First-principles data

CaLa2Pt2 in P4/mbm, neutral Pt interstitial, 30-atom cell, from the pure elements
functional: r²SCAN
formation energy: -0.50 eV

CuTa2O6 in Imm2
functional: r2SCAN+D3(BJ)-ATM
magnetization M: 0.11 μB per atom

Ti$_5$Ge in Cmmm, (010) surface plane, film thickness 19.1 Å
functional: GGA-PBEsol
N(E) within ~0.2 eV of E$_F$: 1.462 states/eV per atom

orthorhombic CuGeO$_3$, niobium substituting for germanium, 1-in-6 replacement
functional: rVV10
remark: not the ground state; doubtful: the moment doesn't fit the electron count, so bands are partly filled on this k-mesh
calculated max. energy gap near E$_F$: 0.295 eV
measured: undoped CuGeO3 (orthorhombic chain germanate, Pmma): band gap = 3.5 eV (optical absorption)